First-principles data

When BaPb in Cmcm (+1.6% biaxial strain in the (001) plane) is calculated with MACE-MPA-0 (machine-learned potential), the volume is 44 Å3/atom.
We ran LDA (VWN) on manganese ditelluride in P6_3/mmc, #194 and found that its magnetic moment per atom is 0.8 μB/atom.
When CN4Zr5 in C2/m, #12 (+2% biaxial strain in the (001) plane) is calculated with PBE, the volume is 13 Å3/atom.
When CuSn3O4 in P4mm is calculated with LDA, the density of electronic states g(E) within roughly 0.2 eV on either side of the Fermi level is 0.212 states/eV per atom.
When fcc rhodium is calculated with PBE, the c44 is 181.7 GPa, the Poisson's ratio (Hill) is 0.252, the isotropic aggregate VP is 6.138 km s⁻¹, the S-wave velocity of the polycrystalline material is 3.536 km s⁻¹ and the Debye temperature from elastic constants is 483.4 K. Experiment gives it a C44 of 184 GPa (fcc, 300 K), a Poisson's ratio of 0.27, a longitudinal speed of sound of 6 km/s, a transverse speed of sound of 3.64 km/s (polycrystal) and a Debye temperature of 480 K (0 K).
When Mo2RhPt in Pmm2 is calculated with LDA (remark: doubtful), the average band velocity magnitude at EF is 4.224 10⁵ m/s.
When TiMoHf2 intermetallic in Fm-3m, #225 is calculated with PET-OMat-S (machine-learned potential) (remark: without LO-TO splitting), the highest-frequency Γ mode without LO–TO splitting is 176 cm⁻¹.
We ran optB86b-vdW on CoCu intermetallic in P-6m2, #187 and found that its calculated bandgap energy is 0.0 eV.
We ran PBEsol on HfTi3O8 (hafnium titanium oxide) in P2, #3 (+2% uniaxial strain along [001]) and found that its longest O bond length in the first coordination shell is 2.145 Å and its mean transverse strain ε_trans is -0.619 %.
When Ag2AsBiK4 in Amm2, #38 (+3% biaxial strain in the (001) plane, other dimensions held) is calculated with PBEsol (remark: doubtful), the static dielectric constant ε0 is 14.
We ran PBEsol+D3(BJ) on alpha-quartz silica (-3% biaxial strain in the (0001) plane) and found that its volume is 12 Å3/atom. In experiments on unstrained SiO2 (P3121), the volume is 12.58 Å³/atom (diffraction).
When FeCoNi2B4 (iron cobalt nickel boride) in Pm, #6 (-3.6% uniaxial strain along [100]) is calculated with SevenNet-l3i5 (machine-learned potential), the volume is 8 Å3/atom.
We ran PBE on Al3Fe3O4Se4 in R3m, #160 and found that its calculated density is 5.145 g/cm3, its mean NN distance is 2.093 Å, its unit cell dimension a is 6.342 Å, its c is 17.47 Å and its avg. NN distance at the Se site (4 neighbors) is 2.462 Å.
We ran PBE on CoNiP2Si2 in R3m, #160 and found that its volume is 13 Å3/atom.
We ran PBE on MgHg2Zn5Te8 in P3m1 and found that its calculated density is 5.798 g/cm3, its mean NN distance is 2.712 Å, its unit cell dimension a is 4.461 Å and its avg. NN distance at the Hg site (4 neighbors) is 2.826 Å.
We ran r²SCAN+rVV10 on LuBiAl2O6 (lutetium bismuth aluminum oxide) in P4/mmm, #123 (remark: doubtful) and found that its directional harmonic mean hole mass ⟨1/mh*⟩⁻¹ is 1.049 m_0.